Task: estimate the PBE+D3(BJ) result for TiSnSe4 (space group P2/m) (-3% biaxial strain in the (100) plane).
Answer: V/N 22.8 Å3/atom

Q: What does PET-OMAD-S (machine-learned potential) give for TaSiGeC (space group R3m)?
A: The E_f is 0.29 eV per atom.

Task: estimate the r²SCAN result for monoclinic calcium acetylide-III.
Answer: computed E_gap 2.63 eV

Q: What does r²SCAN+D3(BJ) give for trigonal InGa₇Se₇S (space group P3m1) (shear strain of +0.75% between the [1-100] and [0001] directions)?
A: The effective mass of electrons is 0.16 m_0.

As measured, Mg2GeO4 (Pnma) has a bulk modulus of 124.6 GPa (powder, synchrotron XRD in a diamond-anvil cell).
Task: estimate the PBE result for trigonal magnesium orthogermanate (space group P-3m1).
Answer: bulk modulus B_0 107 GPa

Task: estimate the RPBE+D3 result for an ultrathin sheet of GeSSe (biaxial in-plane strain ε = -1.6%) (remark: doubtful: so small a gap may close between the k-points).
Answer: computed E_gap 0.07 eV

Q: What does PET-OMAD-S (machine-learned potential) give for rhombohedral ordered HgS₀.₅Se₀.₅ (space group R-3m)?
A: The lowest q = 0 optical phonon frequency ν_opt (minus sign if imaginary) is -93.51 cm⁻¹.

Task: estimate the HSE06 result for monoclinic Sn₃PtSe₈ (space group C2/m) (remark: doubtful: the step to a band edge, which was taken from another method's bands, may not hold here).
Answer: computed E_gap 0.59 eV

Q: What does PBE+D3(BJ) give for Cd2Hg2Cl3I5 (space group Pmm2)?
A: The effective mass of electrons is 0.26 m_0.

Q: What does PBE+U give for monoclinic Ni₂AsP₂O₁₀ (space group P2₁/m)?
A: The largest local magnetic moment (spin contribution) is 1.840 μB.

Q: What does r²SCAN give for orthorhombic In₂AlSb₃ (space group C222₁)?
A: The D_calc is 5.190 g cm⁻³, the average nearest-neighbour interatomic distance is 2.734 Å, the a is 6.431 Å, the b lattice parameter is 19.25 Å and the c-axis lattice parameter is 6.427 Å.

In experiments on InSb (F-43m), the volume is 33.98 Å³/atom (diffraction).
Q: What does PBE+D3(BJ) give for wurtzite indium(III) antimonide?
A: The V/N is 35.5 Å3/atom.